Calculated properties

Y2ScZrO5N (space group P-6m2) | DFT (r2SCAN) | mean atomic volume 13.8 Å³ per atom
HfRu5Cu2 (space group P-6m2) | DFT (r2SCAN) | mean atomic volume 14.0 Å³ per atom
NaRh2NbO6 (space group P21/m) | r²SCAN+rVV10 | mean atomic volume 10.6 Å³ per atom
Mn4N3 (space group C2/m) | DFT (r2SCAN) | mean atomic volume 10.3 Å³ per atom
ScZrN (space group Imma) | DFT (r2SCAN) | mean atomic volume 16.2 Å³ per atom
AlVSeS3 (space group Cm) | r²SCAN+rVV10 | mean atomic volume 19.9 Å³ per atom
Au2SbSe3 (space group Pbcm) | r²SCAN+rVV10 | mean atomic volume 26.9 Å³ per atom
SnGe2 (space group C2/m) | DFT (r2SCAN) | mean atomic volume 26.7 Å³ per atom
YBi2SbTe6 (space group C2/m) | r²SCAN+rVV10 | mean atomic volume 34.7 Å³ per atom
Ag2HgSiS4 (space group I-4) | r²SCAN+rVV10 | mean atomic volume 22.1 Å³ per atom
Ti3Mn4AlH (space group Pmmm) | DFT (r2SCAN) | mean atomic volume 13.4 Å³ per atom
Ta7Si (space group P4/mmm) | DFT (r2SCAN) | mean atomic volume 17.4 Å³ per atom
alpha-V4As3 | DFT (r2SCAN) | mean atomic volume 15.3 Å³ per atom [experimental value: V4As3 (C2/m): volume 15.09 Å³/atom (diffraction)]
Sr2FeRuO6 (space group Fm-3m) | DFT (r2SCAN) | mean atomic volume 12.1 Å³ per atom
ZrNO4 (space group P-1) | r²SCAN+rVV10 | mean atomic volume 12.0 Å³ per atom
AgAsSe2 (space group Cm), no spin | r²SCAN+rVV10 | mean atomic volume 21.5 Å³ per atom [experimental value: AgAsSe2 (R-3m): volume 22.54 Å³/atom (diffraction)]
Lu2ZrO5 (space group P-1), no spin | DFT (r2SCAN) | mean atomic volume 13.1 Å³ per atom
FeGaB (space group Pnma) | DFT (r2SCAN) | mean atomic volume 10.2 Å³ per atom
ScGaHfO5 (space group P2/m) | DFT (r2SCAN) | mean atomic volume 12.7 Å³ per atom
Rb4Pd2O(AsO4)2 (space group P42/m) | vdW-DF-cx | mean atomic volume 17.9 Å³ per atom
ScSbO (space group P4/nmm) | r²SCAN+rVV10 | mean atomic volume 17.5 Å³ per atom
Ti2W10Re3Mn (space group R-3m) | DFT (r2SCAN) | mean atomic volume 15.4 Å³ per atom
AlCrO3 (space group R-3) | r²SCAN+U | mean atomic volume 9.1 Å³ per atom
YSc3O6 (space group R3) | DFT-PBEsol | mean atomic volume 12.1 Å³ per atom
NiFe5B16N16S6 (space group C2) | DFT (r2SCAN) | mean atomic volume 12.8 Å³ per atom
MnNi4 (space group I4/m) | DFT (r2SCAN) | mean atomic volume 11.1 Å³ per atom
SrY2BiSe6 (space group Pc) | DFT (r2SCAN) | mean atomic volume 28.2 Å³ per atom
rhombohedral bismuth ferrite (space group R3c) | r²SCAN+U+rVV10 | mean atomic volume 12.3 Å³ per atom [experimental value: volume 12.46 Å³/atom (298 K, diffraction)]
manganese carbodiimide (MnCN2) (space group R-3m) | DFT (r2SCAN) | mean atomic volume 11.4 Å³ per atom
NbO(SeO3)F (space group P21/c) | r²SCAN+rVV10 | mean atomic volume 14.4 Å³ per atom
La2VTe4 (space group P21/m) | r²SCAN+rVV10 | mean atomic volume 30.9 Å³ per atom
SrCu2O3 (space group Cmmm) | r²SCAN+U | mean atomic volume 13.2 Å³ per atom